Calculated properties

With r²SCAN, we obtain for Sr3C6F5 (space group P-6m2, #187) a volume of 12.1 A^3/atom.

Calculations on ZnSc9N10 (space group R3m, #160) with r²SCAN yield a volume of 11.5 A^3/atom.

With r²SCAN, we obtain for Ti6C5 (space group C2/m) a volume of 11.1 A^3/atom.

With r²SCAN, we obtain for Mg2Cu3Zn (space group R-3m, #166) a volume of 14.4 A^3/atom.

With r²SCAN, we obtain for V3N (space group R-3c) a volume of 11.3 A^3/atom.

Calculations on Zn2HfTiN4 (space group Pc, #7) with r²SCAN yield a volume of 11.4 A^3/atom.

Calculations on Ga2HfSnO7 (space group P-1, #2) with HSE yield a volume of 11.6 A^3/atom.

With r²SCAN, we obtain for ZnIn6SbO12 (space group R-3, #148) a volume of 13.0 A^3/atom.

With r²SCAN, we obtain for ZrNb12N (space group I4/mmm, #139) a volume of 17.4 A^3/atom.

Calculations on tetragonal potassium azide with r²SCAN yield a volume of 16.3 A^3/atom. Experiment gives KN3 (I4/mcm) a volume of 16.62 Å³/atom (diffraction).

With r²SCAN+U, we obtain for CoFeVO4 (space group P4_1, #76) a volume of 10.6 A^3/atom.

Calculations on Ta5IrSi2 (space group I4/mcm, #140) with r²SCAN yield a volume of 16.2 A^3/atom.